{"formula": "spinel Mn ferrite", "xc": "r²SCAN+rVV10", "ΔH_f [eV per atom]": -1.83, "experimental value": "formation enthalpy = -1229 kJ/mol (298 K)"}
{"formula": "Cr3Ir", "sg": "Pm-3n", "xc": "RPBE", "m_spin(Cr) [Bohr magnetons]": 1.29}
{"formula": "Hg3AsS4Cl", "sg": "P63mc", "xc": "B3LYP", "remark": "it relaxed far from the starting structure", "theoretical band gap E_g [eV]": 2.81, "experimental value": "band gap = 2.41 eV (optical absorption)"}
{"formula": "rocksalt strontium monoselenide", "case": "cell and ions relaxed in r2SCAN+rVV10", "xc": "r²SCAN+rVV10 with independent particles and HSE06's gap, at 589 nm", "optical refractive index": 2.27, "Δn": 0.000, "experimental value": "refractive index = 2.22 (at 589 nm)"}
{"formula": "chalcopyrite CuInSe2", "sg": "I-42d", "xc": "SCAN", "longitudinal sound velocity [km/s]": 4.04, "transverse sound velocity [km/s]": 2.04, "Θ_D [K]": 232, "experimental value": "longitudinal speed of sound = 3.77 km/s (diamond-like, literature experiment), transverse speed of sound = 2.1 km/s (diamond-like, literature experiment), Debye temperature = 221.9 K (chalcopyrite)"}
{"formula": "BaTiSi3O9", "sg": "P-6c2", "xc": "revTPSS", "a [Å]": 6.673, "lattice parameter c [Å]": 9.856, "experimental value": "a = 6.61, c = 9.73 Å"}
{"formula": "smithsonite (zinc(II) carbonate)", "xc": "r²SCAN+rVV10", "ΔH_f [eV per atom]": -1.62, "experimental value": "formation enthalpy = -810.7 kJ/mol (298 K)"}
{"formula": "B1 barium monoselenide", "xc": "r²SCAN+D4", "G (polycrystalline average) [GPa]": 23.3, "isotropic modulus of elasticity E [GPa]": 58.5, "isotropic Poisson's ratio": 0.254, "stiffness matrix element C11 [GPa]": 91.4, "stiffness matrix element C12 [GPa]": 13.8, "stiffness matrix element C13 [GPa]": 13.8}
{"formula": "perovskite calcium tin oxide", "xc": "B3LYP", "theoretical direct gap E_g^dir [eV]": 4.31}
{"formula": "dwornikite (NiSO4·H2O)", "xc": "PBE0", "stiffness matrix element C33 [GPa]": 93.6, "stiffness matrix element C44 [GPa]": 35.4, "stiffness matrix element C66 [GPa]": 35.6}
{"formula": "barium zinc fluoride (BaZnF4)", "sg": "Cmc21", "xc": "GGA-PBEsol", "remark": "of the electrons alone, at long wavelengths", "optical refractive index": 1.60, "Δn": 0.0392, "experimental value": "refractive index = 1.499 (at 1060 nm, least principal value)"}
{"formula": "γ-cuprous bromide", "sg": "F-43m", "xc": "revTPSS", "transverse optical phonon frequency at the Γ point [cm⁻¹]": 128, "experimental value": "zone-centre TO phonon = 121 cm⁻¹ (zinc blende, 190 K, Raman)"}
{"formula": "sodium trihydrogen selenite (NaH3Se2O6)", "sg": "P21/c", "xc": "vdW-DF-cx", "a [Å]": 5.791, "unit-cell edge length b [Å]": 4.772, "lattice parameter c [Å]": 11.623, "β [°]": 118.32}
{"formula": "cubic perovskite barium iridium trioxide", "xc": "PBE+D3", "average volume per atom [Å³ per atom]": 13.1, "experimental value": "volume = 13.79 Å³/atom (diffraction)"}
{"formula": "sodium iodide (NaI)", "sg": "Fm-3m", "xc": "LAK", "remark": "without LO-TO splitting", "highest-frequency Γ mode without LO–TO splitting [cm⁻¹]": 107, "experimental value": "NaI (Fm-3m): highest zone-centre phonon = 115 cm⁻¹ (film, far-infrared transmission)"}
{"formula": "SmBiW2O9", "sg": "Pnma", "xc": "revPBE", "average volume per atom [Å³ per atom]": 15.1, "experimental value": "volume = 14.09 Å³/atom (293 K, diffraction)"}
{"formula": "Ga4SnSe7", "sg": "Pc", "xc": "r²SCAN+rVV10", "a [Å]": 7.592, "unit-cell edge length b [Å]": 6.676, "lattice parameter c [Å]": 13.044, "β [°]": 106.78, "experimental value": "a = 7.577, b = 6.666, c = 13.023 Å (293 K, X-ray diffraction, on the paper's own axes)"}
{"formula": "alpha-Na2B4O7", "sg": "P-1", "xc": "rVV10", "a [Å]": 6.554, "unit-cell edge length b [Å]": 8.619, "lattice parameter c [Å]": 10.497, "angle between the b and c axes [°]": 93.37, "β [°]": 94.86, "γ [°]": 90.61}
{"formula": "disodium metasilicate (Na2SiO3)", "sg": "Cmc21", "xc": "revPBE", "theoretical direct gap E_g^dir [eV]": 4.17}
{"formula": "LiBH4", "sg": "Pnma", "xc": "rVV10", "a [Å]": 6.915, "unit-cell edge length b [Å]": 4.353, "lattice parameter c [Å]": 6.606}
{"formula": "K2Sn2S5", "sg": "C2/c", "xc": "GGA-PBEsol", "theoretical band gap E_g [eV]": 1.45, "experimental value": "band gap = 2.36 eV (monoclinic)"}
{"formula": "3C-carborundum", "xc": "r²SCAN", "remark": "without LO-TO splitting", "highest-frequency Γ mode without LO–TO splitting [cm⁻¹]": 799, "experimental value": "highest zone-centre phonon = 797.5 cm⁻¹ (3C (zinc blende), 292 K, FTIR reflectance)"}
{"formula": "δ-erbium sesquisulfide", "xc": "PBE+D3", "a [Å]": 10.023, "unit-cell edge length b [Å]": 3.939, "lattice parameter c [Å]": 17.337, "β [°]": 98.67}
{"formula": "NaSb", "sg": "P21/c", "xc": "rVV10", "a [Å]": 6.802, "unit-cell edge length b [Å]": 6.379, "lattice parameter c [Å]": 12.522, "β [°]": 117.06, "experimental value": "a = 6.8, b = 6.34, c = 12.48 Å (experimental cell quoted from Crystal Structures 1, on the paper's own axes)"}